DFT results

Task: estimate the PBE result for Al4NiCo3Mn4Si4 (space group P-43m, no. 215) (remark: doubtful).
Answer: density of electronic states g(E) within roughly 0.4 eV on either side of the Fermi level 0.565 states/eV per atom and mixing energy relative to MnCoAlSi and MnNiAlSi in the F-43m structure -12.30 meV/atom

Q: What does PBEsol give for spinel ZnIn2O4 (space group Fd-3m)?
A: The largest normal-mode wavenumber at the simulation cell's Brillouin-zone center is 574.7 cm-1.

Q: What does LDA give for a (100)-oriented surface of ZnTiTe4 (space group P2/m, no. 10) (t_film = 11.8 Å)?
A: The density of electronic states g(E) within roughly 0.2 eV on either side of the Fermi level is 0.529 states/eV per atom.

Task: estimate the PET-OMat-S+D3(BJ) (machine-learned potential) result for Al2InAsSb2 (space group Cm, no. 8).
Answer: volume per atom 28.6 Å3/atom

Q: What does PET-OMAD-S (machine-learned potential) give for the (100) surface of TaNb (space group P21/m) (8.4 Å film)?
A: The γ_surf is 2.55 J/m^2.

Q: What does PET-OMat-S (machine-learned potential) give for OsRuFe6C8 (space group R3)?
A: The bulk modulus K is 205 GPa.

Task: estimate the HSE06@PBE result for Al12P9Sb2As (space group Cm, no. 8).
Answer: theoretical maximum bandgap in the neighbourhood of the Fermi energy 1.172 eV and theoretical HOMO-LUMO gap 1.172 eV

Task: estimate the PBE result for a (001)-oriented surface of monoclinic ZrO2 (t_film = 10.4 Å).
Answer: conduction band minimum below the vacuum level 3.42 eV
Measurements on ZrO2 (phase not stated) find an electron affinity of 2.4 eV.

Task: estimate the PBE+D3(BJ) result for Sb2S3 (space group Pnma, no. 62).
Answer: volume per atom 23.4 Å3/atom
Measurements on Sb2S3 (Pnma) find a volume of 24.37 Å³/atom (diffraction).

Q: What does PBEsol give for a (010)-oriented surface of Nb2CN (space group Pmmn, no. 59) (t_film = 6.6 Å) (remark: doubtful)?
A: The density of electronic states g(E) within roughly 0.2 eV on either side of the Fermi level is 0.480 states/eV per atom.

Q: What does HSE06+D3(BJ) give for a neutral Te monovacancy (VTe) (site 2 of 3) in a sheet of Bi4SeTe5 (supercell of 20 atoms) (remark: doubtful)?
A: The ionization potential (IP) is 5.05 eV.

Q: What does LDA give for a (010)-oriented surface of SnGeSi4 (space group Imm2, no. 44) (slab thickness 6.0 Å, H-passivated)?
A: The theoretical electronic band gap is 1.00 eV.